{"compound": "VPd", "space_group": "Pmma", "system": "-0.75% uniaxial strain along [100]", "method": "hybrid DFT (HSE06)", "remark": "without LO-TO splitting", "top optical phonon [cm⁻¹]": 235}
{"compound": "HfAg2Au", "space_group": "I4/mmm", "method": "MACE-MPA-0 (machine-learned potential)", "remark": "without LO-TO splitting", "top optical phonon [cm⁻¹]": 149}
{"compound": "Ga7PAs5Sb", "space_group": "R3m", "method": "PET-OMat-S (machine-learned potential)", "remark": "without LO-TO splitting", "top optical phonon [cm⁻¹]": 335}
{"compound": "TiZrSeTe3", "space_group": "P3m1", "system": "on the lattice of TiMoSeTe3", "method": "r2SCAN+rVV10", "remark": "without LO-TO splitting", "top optical phonon [cm⁻¹]": 293}
{"compound": "TaCo3", "space_group": "I4/mmm", "method": "EAM (force field)", "remark": "without LO-TO splitting", "top optical phonon [cm⁻¹]": 281}
{"compound": "Ga2PbBr6", "space_group": "R3", "system": "-4.5% biaxial strain in the (0001) plane, other dimensions held", "method": "HSE06+D3", "remark": "without LO-TO splitting", "top optical phonon [cm⁻¹]": 314}
{"compound": "Al4NPAs2", "space_group": "Pm", "system": "on the lattice of Ga4NPAs2", "method": "MACE-MPA-0 (machine-learned potential)", "remark": "without LO-TO splitting", "top optical phonon [cm⁻¹]": 562}
{"compound": "Nb6CN2", "space_group": "P312", "method": "DFT-PBEsol", "remark": "without LO-TO splitting", "top optical phonon [cm⁻¹]": 668}
{"compound": "Be3Cu5S6Se2", "space_group": "P3m1", "method": "hybrid DFT (HSE06)", "remark": "without LO-TO splitting", "top optical phonon [cm⁻¹]": 565}
{"compound": "SiGe", "space_group": "P3m1", "method": "DFT-PBEsol", "remark": "without LO-TO splitting", "top optical phonon [cm⁻¹]": 406, "lab value": "Si0.5Ge0.5 (diamond-type random alloy, Fd-3m): highest zone-centre phonon = 490 cm⁻¹ (film, 300 K, Raman scattering)"}
{"compound": "Ge2Se3", "space_group": "R-3", "method": "DFT (LDA)", "remark": "without LO-TO splitting", "top optical phonon [cm⁻¹]": 204}
{"compound": "Mg3ZrPt4", "space_group": "Im-3m", "method": "DFT-PBEsol", "remark": "without LO-TO splitting", "top optical phonon [cm⁻¹]": 298}
{"compound": "Y2Rh4AlGa3", "space_group": "Amm2", "method": "DFT (r2SCAN)", "remark": "without LO-TO splitting", "top optical phonon [cm⁻¹]": 362}
{"compound": "InTaO4", "space_group": "Cmmm", "method": "DFT (r2SCAN)", "remark": "without LO-TO splitting", "top optical phonon [cm⁻¹]": 812, "lab value": "InTaO4 (P2/c): highest zone-centre phonon = 829 cm⁻¹ (powder, Raman scattering)"}
{"compound": "Sn4Se2STe", "space_group": "Cmmm", "system": "on the lattice of Pb4Se2STe", "method": "DFT (LDA)", "remark": "without LO-TO splitting", "top optical phonon [cm⁻¹]": 151}
{"compound": "WSe3", "space_group": "Pm-3m", "system": "+0.8% biaxial strain in the (001) plane", "method": "SOGGA11", "remark": "doubtful: the k-mesh, or the interpolation on it, may be too coarse; without LO-TO splitting", "top optical phonon [cm⁻¹]": 222}